KH7C3O3 (C2/m): theory against experiment

### Volume
| source | value | notes |
|---|---|---|
| r2SCAN+rVV10 | 8.53 Å³/atom | calculated |
| experiment | 8.87 Å³/atom | 173 K, diffraction |